compound  symmetry  system  experiment  method  remark  average volume per atom [Å3/atom]
magnesium orthosilicate  No. 36  -  Mg2SiO4 (Pnma): volume = 10.37 Å³/atom (295 K, diffraction)  HSE06  -  8.6
Ta5NbC2As2  No. 38  -  -  PET-OMat-S (machine-learned potential)  -  14.9
SrMoS3  No. 221  -  -  BEEF-vdW  -  22.0
C8H12O4  P-1  at 4 GPa  C8H12O4 (P-1) at ambient pressure: volume = 8.83 Å³/atom (296 K, diffraction)  r2SCAN+D3(BJ)  -  6.9
G-phase MnAl12  -  at 5 GPa  -  r²SCAN  -  14.9
YHCl2  No. 194  -0.5% uniaxial strain along [1-100]  -  r2SCAN+D3(BJ)  -  19.5
CH3Cl3Sn  No. 62  -  volume = 20.38 Å³/atom (293 K, diffraction)  r2SCAN+D3(BJ)  -  19.5
Hf4Si5Ge3  Cm  -  -  PBEsol  -  16.4
RuCu3Al4  P4/mmm  -  -  r²SCAN  -  13.0
sulfur  No. 15  at 4 GPa  S (Fddd) at ambient pressure: volume = 25.78 Å³/atom (diffraction)  rev-vdW-DF2  -  20.7
C5H8N4O4  No. 9  at 4 GPa  C5H8N4O4 (Cc) at ambient pressure: volume = 9.56 Å³/atom (293 K, diffraction)  SevenNet-0+D3(BJ) (machine-learned potential)  doubtful: it relaxed to a cell whose proportions differ from the given one's by over 8%  8.0
TiNbAs  No. 129  -  -  SCAN+rVV10  -  16.2
Hf2CN  No. 12  at 1.5 GPa  -  PBEsol  -  11.7
CaRhCoP2  I-4m2  +1.5% biaxial strain in the (100) plane  -  PET-OMat-S (machine-learned potential)  -  15.4
SbGaO2Se  No. 99  -1.5% biaxial strain in the (001) plane  -  r²SCAN  -  16.2
Nb5MnRh4  No. 123  -  -  HSE06  -  15.2